{"formula": "InLiO", "sg": "P4/mmm", "xc": "WC", "electronic density of states near the Fermi level (within about 0.2 eV) [states/eV per atom]": 0.156, "mean Fermi speed [10⁵ m/s]": 7.682}
{"formula": "MnSnSb", "sg": "Fddd", "xc": "GGA-PBE", "volume per atom [Å³/atom]": 20.6}
{"formula": "wurtzite AlN", "sg": "P63mc", "case": "+2% uniaxial strain along [11-20]", "xc": "GGA-PBEsol", "conduction-band effective mass [m₀]": 0.29}
{"formula": "vanadium(III) oxide chloride (VOCl)", "sg": "Pmmn", "case": "(001) plane strained biaxially by -2.4%", "xc": "rev-vdW-DF2", "volume per atom [Å³/atom]": 15.8, "observed": "unstrained VOCl (Pmmn): volume 16.44 Å³/atom (diffraction)"}
{"formula": "Na2ZnNbO4", "sg": "P-6m2", "xc": "SevenNet-l3i5 (machine-learned potential)", "bulk elastic modulus [GPa]": 62}
{"formula": "MnRhCuSn", "sg": "F-43m", "case": "at 15 gigapascals", "xc": "GGA-PBEsol", "net magnetic moment μ [Bohr magnetons per atom]": 0.89}
{"formula": "Pb2SiSe4", "sg": "P21/c", "case": "(001) plane strained biaxially by +1.5%", "xc": "HSE06@PBE", "calculated min. direct gap [eV]": 2.191}
{"formula": "La7Mn2Zn", "sg": "P4/mbm", "xc": "GGA-PBE", "ΔHf [eV atom⁻¹]": 0.07}
{"formula": "ordered GaP0.25As0.75", "sg": "Amm2", "case": "uniaxial [100] strain of +3.6%", "xc": "GFN1-xTB (tight binding)", "volume per atom [Å³/atom]": 24.0}
{"formula": "In2Al5P2Sb5", "sg": "Cm", "xc": "SCAN", "calculated min. direct gap [eV]": 0.630}
{"formula": "TiSiO4", "sg": "Pmma", "xc": "SevenNet-0 (machine-learned potential)", "ΔE relative to the F-43m configuration [meV atom⁻¹]": 23.28}
{"formula": "cinnabar mercuric telluride", "case": "constrained to the CdTe lattice", "xc": "PET-MAD-S 1.6 (machine-learned potential)", "remark": "without LO-TO splitting", "highest Γ-point phonon frequency [cm-1]": 179, "observed": "HgTe (zinc blende, F-43m): highest zone-centre phonon 116 cm⁻¹ (film, 1.5 K, resonant Raman scattering)"}